Computed values

[PET-OMAD-S (machine-learned potential)] Mg1 Te6 Zn5 (#25): volume = 28.8 Å³ per atom
[PBEsol] Cu1 Mg2 (#70): volume = 17.6 Å³ per atom [expt.: volume = 18.22 Å³/atom (diffraction)]
[PET-OMat-S (machine-learned potential)] Hf2 N5 Ti2 Zr1 (#160), -1.5% biaxial strain in the (0001) plane: volume = 10.8 Å³ per atom
[rigid-ion Morse (force field)] Ge1 O8 Si1 Sn2 (#6), -1.5% biaxial strain in the (001) plane: volume = 10.2 Å³ per atom
[PBE+D4] ε-InSe (P-6m2), -3% biaxial strain in the (0001) plane: volume = 28.1 Å³ per atom
[SevenNet-l3i5 (machine-learned potential)] As1 Ga1 In1 P1 (#156): volume = 25.2 Å³ per atom
[PBE] BaSc2ZrS4 (C2/m), +1.5% biaxial strain in the (001) plane: volume = 22.8 Å³ per atom
[PBE+D3] B1 LuSe: volume = 22.0 Å³ per atom [expt.: volume = 21.67 Å³/atom (diffraction)]
[PET-OMat-S (machine-learned potential)] Bi1 Na3 O4 (#65), -1.6% biaxial strain in the (001) plane: volume = 13.2 Å³ per atom [expt.: unstrained Bi1 Na3 O4 (P2/c): volume = 13.08 Å³/atom (diffraction)]
[revPBE+D3(BJ)] Al2 Ga1 In1 O6 (#146): volume = 9.9 Å³ per atom
[LDA] Pb2 Se3 Zn1 (#164): volume = 23.8 Å³ per atom
[EAM (force field)] Al3 Ni1 (#65) (remark: doubtful: it relaxed to a cell whose proportions differ from the given one's by over 8%): volume = 15.3 Å³ per atom